DFT results

| Crystal | Symmetry | Case | Functional | Result | observed |
|---|---|---|---|---|---|
| Magnéli phase V4O7 | - | - | r2SCAN | average volume per atom 10.0 A^3/atom | volume = 10.04 Å³/atom (diffraction) |
| monoclinic Cu2GeS3 | - | - | r2SCAN | vL 5.43 km/s; vT 2.88 km/s | longitudinal speed of sound = 5.66 km/s (298 K, ultrasonic) |
| EuCd2P2 | P-3m1 | - | HSE06 | calculated minimum direct band gap 0.94 eV | band gap = 1.23 eV (4 K, infrared transmission edge) |
| TiNiSb | F-43m | - | r2SCANh | average volume per atom 17.2 A^3/atom | volume = 16.87 Å³/atom (diffraction) |
| CsCl-type CsBr | - | - | MS2 | vL 2.46 km/s; vT 1.42 km/s; Debye temperature 136 K | longitudinal speed of sound = 2.491 km/s (CsCl type, single crystal, 286 K, Hill average of single-crystal constants, ultrasonic pulse), transverse speed of sound = 1.413 km/s (CsCl type, single crystal, 286 K, Hill average of single-crystal constants, ultrasonic pulse), Debye temperature = 136 K (from elastic constants) |
| ferroelectric LiNbO3 | R3c | using the r²SCAN-relaxed structure | r2SCAN with independent particles and r2SCAN's gap | electronic part of the relative permittivity (εel) 5.20 | electronic permittivity = 4.5 (single crystal, at 1060 nm, square of refractive index at 1.06 um) |
| alpha-MnSO4 | - | - | AM05 | spin moment per Mn atom 4.08 μ_B | ordered moment = 4.8 μB (for Mn, 4.2 K, neutron powder diffraction) |
| beta-Mg2Si | - | using the r²SCAN-relaxed structure | RPA | atomization energy per atom 2.62 eV per atom | - |